Computed values

## Y3ScO6 (R-3)
SG4 results
average volume per atom: 14 A^3/atom

## ordered MoS0.5SeTe0.5 (Pm)
r²SCAN+D3(BJ) results
average volume per atom: 21 A^3/atom

## Y6InSnC2 (Fm-3m)
GAM results
average volume per atom: 24 A^3/atom

## ZnTiN2 (zinc titanium nitride) (I-42d), biaxial ε_∥ = +4.5%, (001) plane
GGA-PBEsol results
average volume per atom: 12 A^3/atom

## Au2Ag (Immm)
GGA-PBEsol results
average volume per atom: 17 A^3/atom

## SrSbNO2 (Ima2)
HSE results
average volume per atom: 13 A^3/atom

## YNbO4 (yttrium niobate) (F-43m)
PBEsol+D3(BJ)-ATM results
average volume per atom: 32 A^3/atom
experiment: YNbO4 (C2/c): volume 12.36 Å³/atom (diffraction)

## TaIr (P4/mmm)
HSE results
average volume per atom: 16 A^3/atom
experiment: TaIr (Pmma): volume 15.47 Å³/atom (diffraction)

## SrSn2Te3 (P-3m1)
TPSS results
average volume per atom: 35 A^3/atom

## Zn4Si (I4/m)
r²SCAN results
average volume per atom: 15 A^3/atom

## L12 Pt3In (Pm-3m)
GGA-PBEsol results
average volume per atom: 16 A^3/atom
experiment: volume 15.86 Å³/atom (diffraction)

## GaAl2NAs2 (Cm)
r²SCAN results
average volume per atom: 19 A^3/atom

## HfNb2Ru3 (P4/mmm)
GGA-PBEsol results
average volume per atom: 16 A^3/atom

## YScIn6 (P4/mmm)
DFT-LDA results
average volume per atom: 23 A^3/atom

## Ba2HfFeO6 (Fm-3m)
HSE results
average volume per atom: 13 A^3/atom

## SrZn2 (P6/mmm)
HSE results
average volume per atom: 26 A^3/atom
experiment: SrZn2 (Imma): volume 24.28 Å³/atom (diffraction)

## Co4N (tetracobalt nitride) (Pm-3m), biaxial ε_∥ = -1.5%, (111) plane
GGA-PBEsol results
average volume per atom: 10 A^3/atom

## LaTi2NiPd (I4mm)
DFT-LDA results
average volume per atom: 18 A^3/atom

## Li2MgZrSe4 (P2/m)
r²SCAN results
average volume per atom: 21 A^3/atom

## Ti3Cu2Pd (P4/mmm)
r²SCAN results
average volume per atom: 15 A^3/atom

## ordered FrNaTe0.25Se0.75 (I4mm)
r²SCAN results
average volume per atom: 37 A^3/atom

## Sb2S2Se (R-3m)
DFT-LDA results
remark: doubtful: it relaxed to a cell whose proportions differ from the given one's by over 8%
average volume per atom: 24 A^3/atom

## Mg2SnSiN4 (I-42m), at 15 GPa
GGA-PBEsol results
average volume per atom: 11 A^3/atom

## MgAg2SiS4 (I-42m), external pressure of 2 GPa
SCAN+rVV10 results
average volume per atom: 21 A^3/atom